DFT results

We ran DFT-PBEsol on the (11-20) surface of Ta2MoN3 (P-6m2) (4.4 Å film) and found that its work function Φ is 4.11 eV.
We ran DFT-HSE06 on a neutral Ba vacancy in monoclinic BaScAsO₅ (C2/c, No. 15) (periodic cell with 32 atoms) and found that its avg. 1NN radial relaxation around the defect (+ outward, − inward) is 0.046 Å and its largest atomic shift in the host crystal is 0.369 Å.
When a thin film exposing the (100) face of TaRu₂Ge (~8 Å thick, indexed on the ordered crystal's axes, outermost Ru replaced by Cu) is calculated with DFT (LDA), the work function Φ is 4.61 eV.
When the rhombohedral Ti₈Ta₆Al (0001) surface (R3̄, No. 148) (11.2 Å thick film) is calculated with DFT-PBEsol, the work function Φ is 3.55 eV.
When a neutral Si vacancy (site 1 of 6) in SnSi3C (R3m) (40-atom cell) is calculated with DFT-PBEsol, the density of electronic states g(E) within roughly 0.4 eV on either side of the Fermi level is 0.194 states/eV per atom.
When the monoclinic RbHgBr₃ (001) surface (C2/m, No. 12) (20.4 Å thick film) is calculated with DFT-r2SCAN, the ionization potential is 6.62 eV.
When monoclinic Sr₆Y₃CdAg₅ (C2/m, No. 12) (long dopant–dopant distance) is calculated with DFT-r2SCAN, the density of electronic states g(E) within roughly 0.4 eV on either side of the Fermi level is 0.885 states/eV per atom and the pair binding energy (negative = bound) is -0.015 eV.
We ran DFT-r2SCAN on rhombohedral Ni₂Cu₄Al (R3m, No. 160) and found that its formation energy is -0.03 eV/atom.
We ran DFT-r2SCAN on tetragonal RbK₂OCl (P4/mbm, No. 127) and found that its formation energy is -1.57 eV/atom.
In experiments on UPt (Cmcm), the volume is 21.93 Å³/atom (diffraction). When rhombohedral UPt (R3̄m, No. 166) is calculated with MACE-MPA-0 (machine-learned potential), the volume per atom is 19.2 Å3/atom.
We ran CAM-B3LYP on a Cl-for-O substitution in cubic Ra₂FeTaO₆ (Fm3̄m, No. 225) (1/24 substitution) (remark: not the ground state) and found that its computed E_LUMO − E_HOMO is 2.697 eV, its net spin magnetisation per cell is 19 Bohr magnetons and its maximum spin magnetic moment on a single atom is 4.137 Bohr magnetons.
We ran PBEsol+DMFT on a neutral Hf vacancy in orthorhombic HfFeIn₅ (Pmmm, No. 47) (periodic cell with 28 atoms) and found that its largest lasting magnetic moment of any d shell in the paramagnetic regime is 1.410 Bohr magnetons and its maximum instantaneous local moment of a d shell is 2.100 Bohr magnetons.